| Compound | Symmetry | System | Theory | Atomic volume [A^3/atom] | observed |
|---|---|---|---|---|---|
| HfTiN | Cmmm, orthorhombic | +1.2% [001] uniaxial strain | DFT (PBE) | 14.1 | - |
| rubidium fluoride (RbF) | Pm-3m, cubic | - | SevenNet-0 (machine-learned potential) | 20.7 | RbF (Fm-3m): volume = 22.43 Å³/atom (diffraction) |
| B2 ruthenium aluminide | Pm-3m, cubic | - | rev-vdW-DF2 | 13.5 | volume = 13.39 Å³/atom (diffraction) |
| antimony(III) fluoride (SbF3) | Pnma, orthorhombic | - | DFT (PBEsol) | 15.2 | SbF3 (Ama2): volume = 16.76 Å³/atom (diffraction) |